GGA-PBEsol gives a (001) film of MgRuO4 (about 8 Å thick ({101} on the underlying tetragonal axes)) a density of states within about 0.2 eV of the Fermi energy of 0.849 states/eV per atom.

r²SCAN+rVV10 gives epsilon-molybdenum trioxide (remark: doubtful) a hole conductivity effective mass (directional harmonic mean) of 1.704 m0.

r2SCAN meta-GGA gives a Cd_Sn⁰ center in PbCdSnS₃ (space group P3m1, no. 156) (24 atoms per supercell, pure elements as reference) a formation enthalpy of -0.59 eV.

DFT-LDA predicts that Zn₄SSeTe₂ (space group I4̄2m, no. 121) has an average volume per atom of 24.1 Å3/atom.

r²SCAN+D3(BJ) gives ZrTeS4 (space group P2/m) an average volume per atom of 23.8 Å3/atom.

PET-OMAD-S (machine-learned potential) predicts that Cu₂CdSiSSe₃ (space group Cm, no. 8) has an incompressibility of 70 GPa.

GGA-PBEsol gives a (110) film of Cs2Rh2NiS4 (about 8 Å thick (on the ordered crystal's own axes), with O for the outermost S) a magnetization M of 0.05 μ_B/atom.

HISS gives alpha-copper pyrovanadate (remark: not the ground state) a theoretical bandgap of 3.99 eV. Measurements on it find a band gap of 2.13 eV (powder, diffuse reflectance).

HSE06 hybrid DFT predicts that Sc substituting for Al (site 1 of 2) in D022 VAl3 (space group I4/mmm) (1 in 27) has a ΔE_sub of 0.52 eV.

r2SCAN meta-GGA predicts that a two-dimensional crystal of In₂TeSe has a theoretical largest eigenvalue gap in the neighborhood of the Fermi level of 1.575 eV and a theoretical electronic gap between occupied and empty levels of 1.575 eV.

N12 predicts that the (101̄1) face of Co₂Pd₃ (space group R3̄m, no. 166) (d_slab = 9.2 Å) has a density of states within about 0.2 eV of the Fermi energy of 1.397 states/eV per atom, a spin polarization near the Fermi level of -50.97 % and a largest on-site spin moment of 1.845 Bohr magnetons.

HSE06 hybrid DFT gives a thin (001)-oriented layer of Ag₄Cu (thickness ≈ 9 Å, indexed as {111} in the underlying cubic cell, Li substituted for the outermost Ag) a theoretical bandgap of 0.00 eV.

r2SCAN meta-GGA predicts that a Hᵢ⁰ center in Sr₂MgIr₄Ge₃ (space group P4̄m2, no. 115) (30 atoms per supercell, pure elements as reference) has a formation enthalpy of 0.07 eV.

HSE06 hybrid DFT gives an Y_Mg center in chalcopyrite magnesium silicon phosphide (1 out of 10) (remark: doubtful: it includes the strain energy of another functional's geometry) a ΔE_sub of 0.38 eV.

rVV10 gives a two-dimensional crystal of NbPtS₂Se₂ (space group Pm, no. 6) (1-layer) a cleaving energy of 0.49 J m⁻².

HSE06 hybrid DFT gives the (100) surface of Y2Cr2CSi2 (space group C2/m) (8.5 Å film) a density of states within about 0.2 eV of the Fermi energy of 0.345 states/eV per atom, a spin polarization near the Fermi level of 10.89 % and a largest on-site spin moment of 3.248 Bohr magnetons.

r2SCAN meta-GGA predicts that the (112̄0) face of Ru₂Co₃Ni (space group P3m1, no. 156) (d_slab = 6.5 Å) has an electron work function of 4.42 eV.

r2SCAN meta-GGA predicts that a Si_Ge⁰ center (site 5 of 11) in Sn₂Ge₁₁Si₃ (space group Pm, no. 6) (32 atoms per supercell, pure elements as reference) has a formation enthalpy of 0.13 eV.

rVV10 gives Sn₂Ge₂SSe₇ (space group P1, no. 1) a density of states within about 0.4 eV of the Fermi energy of 0.375 states/eV per atom.

GGA-PBEsol predicts that AgSbS (space group Pnma, no. 62) has a min. optical phonon freq. at Γ (imag. as negative) of 18.66 cm⁻¹.

r2SCAN meta-GGA predicts that the (0001) surface of Mg4Cu2Zn (space group R-3m) (14.1 Å film) has a density of states within about 0.2 eV of the Fermi energy of 0.351 states/eV per atom.

r2SCAN meta-GGA gives a Seᵢ⁰ center in Cr₂GaSe₄ (space group Fd3̄m, no. 227) (calculated in a cell of 28 atoms) a density of states within about 0.4 eV of the Fermi energy of 0.300 states/eV per atom, a spin polarization near the Fermi level of 34.90 %, a net spin magnetic moment per cell of 25.45 Bohr magnetons and a largest on-site spin moment of 3.377 Bohr magnetons.

r²SCAN+SOC predicts that the (101̄0) face of Au₂Cu₃In (space group P6̄2m, no. 189) (d_slab = 17.0 Å) has a theoretical bandgap of 0.00 eV.

MACE-MPA-0 (machine-learned potential) gives a V_Co⁰ center in GdCo₂Ge₂ (space group I4/mmm, no. 139) (30 atoms per supercell, pure elements as reference) a formation enthalpy of 0.86 eV.

r2SCAN meta-GGA predicts that In₇HgP₄As₄ (space group P1, no. 1) (middle impurity pair) has a unit cell dimension a of 8.410 Å, a unit cell dimension b of 8.434 Å, a c of 12.87 Å and a closest separation of the Hg atom pair of 5.955 Å.

HSE06 hybrid DFT gives Sr2ZnGa4Ge3 (space group P-4m2) a density of states within about 0.4 eV of the Fermi energy of 0.225 states/eV per atom.

HSE06 hybrid DFT gives Rb substituting for Cs in Cs2RuCl6 (space group Fm-3m) (1 in 8) a theoretical electronic gap between occupied and empty levels of 1.738 eV, a net spin magnetic moment per cell of 8 Bohr magnetons and a largest on-site spin moment of 1.462 Bohr magnetons.

SevenNet-l3i5 (machine-learned potential) predicts that the (100) face of Cu₂Ge₃O₈ (space group C2/m, no. 12) (d_slab = 9.6 Å) (remark: not the ground state) has a specific surface energy of 0.32 J m⁻².

HSE06 hybrid DFT gives the (101) face of Y₅CuGa₄ (space group P4/mmm, no. 123) (d_slab = 3.4 Å) an electron work function of 3.46 eV.

GGA-PBEsol gives a thin (010)-oriented layer of TiPt₂ (≈8 Å thick, Pt → Ag substitution at the outermost Pt sites) a mean nearest-neighbour distance of 2.664 Å, a height difference Δz between the highest and lowest atoms of 5.999 Å and a nearest-neighbor distance between a substituted site and the rest of the film of 2.819 Å.

optPBE-vdW predicts that a thin (112̄0)-oriented layer of KIrS₂ (~11 Å thick, indexed on the ordered crystal's axes, outermost K replaced by Rb) has a theoretical bandgap of 0.45 eV.

PET-OMAD-S (machine-learned potential) gives a V_C⁰ center (next to 2 Hf and 4 Nb) in Hf₄NbC₂N₃ (space group I4mm, no. 107) (50 atoms per supercell, pure elements as reference) a formation enthalpy of 0.84 eV.